First-principles data

We ran DFT (PBEsol) on KO3Br (R3m) (+2.4% biaxial strain in the (0001) plane) and found that its V/N is 17.0 Å³ per atom. Experiment gives unstrained KO3Br (R3m) a volume of 16.95 Å³/atom (diffraction).
When InP (indium phosphide) (-1.2% uniaxial strain along [110]) is calculated with DFT (PBEsol), the V/N is 25.2 Å³ per atom. In experiments on unstrained InP (F-43m), the volume is 25.41 Å³/atom (diffraction).